{"compound": "Ga4In3SbAs6", "space_group": "Cm", "method": "DFT-PBEsol", "volume [Å³/atom]": 25.8}
{"compound": "SbAl4PAs4", "space_group": "Imm2", "system": "pressure: 8 GPa", "method": "PET-OMAD-S (machine-learned potential)", "volume [Å³/atom]": 21.7}
{"compound": "Al5PdY", "space_group": "P4/mmm", "system": "+1% [100] uniaxial strain", "method": "DFT-r2SCAN", "volume [Å³/atom]": 18.3}
{"compound": "SnCuSb2", "space_group": "I-42d", "method": "DFT-PBEsol", "volume [Å³/atom]": 29.0}
{"compound": "V6C3N", "space_group": "R3", "method": "DFT-PBEsol", "volume [Å³/atom]": 9.9}
{"compound": "SnO", "space_group": "I4/m", "system": "+1.2% (100) biaxial strain", "observed": "unstrained SnO (P4/nmm): volume = 17.46 Å³/atom (diffraction)", "method": "rev-vdW-DF2", "volume [Å³/atom]": 22.1}
{"compound": "MgHg3Te4", "space_group": "R3m", "method": "DFT-r2SCAN", "volume [Å³/atom]": 35.1}
{"compound": "Sn2Cu4AgNi5", "space_group": "Cm", "method": "DFT-PBEsol", "volume [Å³/atom]": 12.8}
{"compound": "Fe6GaGe2", "space_group": "P-62m", "method": "DFT-r2SCAN", "remark": "doubtful: it relaxed to a cell whose proportions differ from the given one's by over 8%", "volume [Å³/atom]": 12.6}
{"compound": "Al2Ag3PdZr2", "space_group": "P3m1", "method": "r2SCAN+rVV10", "volume [Å³/atom]": 18.0}
{"compound": "Hg2MgTe3", "space_group": "P-3m1", "method": "DFT-PBEsol", "volume [Å³/atom]": 26.9}
{"compound": "GaAlNi3Ti", "space_group": "Pmm2", "method": "DFT-PBEsol", "volume [Å³/atom]": 12.2}
{"compound": "Föppl-structure LiO", "system": "initial symmetry P63/mmc", "observed": "volume = 8.37 Å³/atom (diffraction)", "method": "DFT-r2SCAN", "volume [Å³/atom]": 7.9}
{"compound": "PtVNb2", "space_group": "P4_2/mmc", "system": "alternating spin-up and spin-down (100) planes", "method": "DFT-PBEsol", "volume [Å³/atom]": 15.9}
{"compound": "Cu2CaO3", "space_group": "Pmmn", "method": "DFT-r2SCAN", "volume [Å³/atom]": 12.2}
{"compound": "Ga2CuHf", "space_group": "Cmcm", "system": "pressure: 4 GPa", "method": "DFT-PBEsol", "volume [Å³/atom]": 15.0}
{"compound": "Sn2LaBaO6", "space_group": "P4/mmm", "method": "DFT-r2SCAN", "volume [Å³/atom]": 14.7}
{"compound": "CTe2", "space_group": "P4_2/mnm", "system": "pressure: 1.5 GPa", "method": "DFT (LDA)", "volume [Å³/atom]": 27.5}
{"compound": "ZrS2", "space_group": "P6_3mc", "method": "r2SCAN+rVV10", "volume [Å³/atom]": 23.1}
{"compound": "Nb4P5", "space_group": "I4/m", "system": "-1% (001) biaxial strain", "method": "DFT-r2SCAN", "volume [Å³/atom]": 16.8}
{"compound": "MnPt7", "space_group": "I4/mmm", "system": "+1.5% uniaxial strain along [001]", "method": "DFT-PBEsol", "volume [Å³/atom]": 14.9}
{"compound": "Pt4Zr3Ti", "space_group": "Pmmm", "method": "EAM (force field)", "volume [Å³/atom]": 18.9}
{"compound": "Sc2TlRbS4", "space_group": "P-6m2", "method": "PET-MAD-S 1.6+D3(BJ) (machine-learned potential)", "volume [Å³/atom]": 23.4}
{"compound": "Ni4Os", "space_group": "Immm", "method": "DFT-r2SCAN", "volume [Å³/atom]": 11.2}